When tetragonal Pb2IrO4 in I4/mmm is calculated with MACE-MPA-0 (machine-learned potential), the volume per atom is 15 Å3/atom.
We ran PBEsol+U+SOC on hexagonal europium (Eu) in P6_3/mmc and found that its DOS near E_F (about ±0.2 eV) is 1.322 states/eV per atom, its largest atomic spin magnetic moment is 6.841 μB and its maximum absolute m_orb over all atomic sites is 0.033 μB. Experiment gives Eu (bcc, Im-3m) an ordered moment of 5.9 μB (for Eu, helicoidal structure).
When trigonal silicon(IV) selenide (SiSe2) in P-3m1 (ε_biax = +0.75% in the (0001) plane) is calculated with M06-SX, the electron effective mass is 0.31 m₀.
We ran vdW-DF3-opt2 on trigonal Mo3Se4Te2 in P3m1 (at p = 4 GPa) and found that its calculated band gap E_g is 0.4 eV.
We ran rVV10 on triclinic C18H10Cl2O2S2 in P-1 (at p = 4 GPa) (remark: doubtful: the cell isn't fully relaxed) and found that its volume per atom is 9 Å3/atom. When C18H10Cl2O2S2 (P-1) at ambient pressure is measured, the volume is 11.20 Å³/atom (130 K, diffraction).
When CaBi2ZrO6 in R3 is calculated with DFT-PBEsol, the calculated minimum direct energy gap is 3.232 eV.
When MgSc4Ag2Zn in R-3m is calculated with optB86b-vdW, the volume per atom is 20 Å3/atom.
We ran DFT-r2SCAN on FeIrCuZn in F-43m and found that its magnetization M is 0.9 Bohr magnetons per atom.
When Nb2RuTi3 in P63/mmc is calculated with DFT-PBEsol, the calculated band gap E_g is 0.0 eV.
We ran r2SCAN+rVV10 on orthorhombic Sr4Ni3As in Pmm2 and found that its volume per atom is 26 Å3/atom.
We ran GFN1-xTB (tight binding) on orthorhombic SiGe2 in C222_1 and found that its Debye temperature derived from elastic moduli is 348.3 K.
We ran DFT-r2SCAN on Ag2SnSe3 in Cmc21 and found that its longest Ag bond length in the first coordination shell is 2.696 Å.
We ran BKS (force field) on orthorhombic silicon dioxide (SiO2) in P2_12_12_1 (ε_biax = -1% in the (010) plane) and found that its ΔE vs. the undeformed cell is 0.463 meV/atom and its mean in-plane normal stress in the tension-positive convention is -0.599 GPa.
We ran PET-MAD-S 1.6 (machine-learned potential) on In2GaN3 in Immm and found that its enthalpy of formation is 0.0 eV/atom.
We ran DFT-HSE06 on trigonal Y3As2Bi in P-3m1 (ordering with P3m1 symmetry, 33% of pairs unlike) (remark: doubtful: it includes the strain energy of another functional's geometry) and found that its E_rel (reference: P-3m1 ordering, 33% unlike pairs) is -0.689 meV/atom.
When cubic ReCo2Si in Fm-3m is calculated with DFT-HSE06, the DOS near E_F (about ±0.2 eV) is 0.230 states/eV per atom, the spin polarization around the Fermi energy is 80.08 % and the largest atomic spin magnetic moment is 1.765 μB.